Calculations on orthorhombic IrSi2 (space group Cmce) with vdW-DF2 yield an enthalpy of formation of -0.23 eV per atom.

Calculations on orthorhombic TaNb3V4Al4 (space group Pmm2) ((001)-plane biaxial strain: +0.5%) with PET-MAD-S 1.6 (machine-learned potential) yield an energy relative to the unstrained structure of 0.508 meV atom⁻¹ and a ⟨σ∥⟩ (tension positive) of 0.993 GPa.

When unstrained In (I4/mmm) is measured, the plasma energy is 10.9 eV (unrestricted Drude plus two-Lorentz fit). With rev-vdW-DF2, we obtain for tetragonal In (space group I4/mmm) ((100)-plane biaxial strain: +3%) an electronic DOS in a window of about ±0.2 eV centered on the Fermi energy of 0.470 states/eV per atom, a mean Fermi velocity ⟨vF⟩ of 14.24 10⁵ m/s, a Drude plasma energy ħω_p averaged over directions of 9.857 eV, a product of resistivity and electron mean free path, averaged over directions of 7.562 10⁻¹⁶ Ω m² and a ⟨σ∥⟩ (tension positive) of 1.725 GPa.

With r2SCAN+rVV10+SOC, we obtain for tetragonal SrCaF4 (space group I4_1/amd) a volume of 14.6 Å3/atom.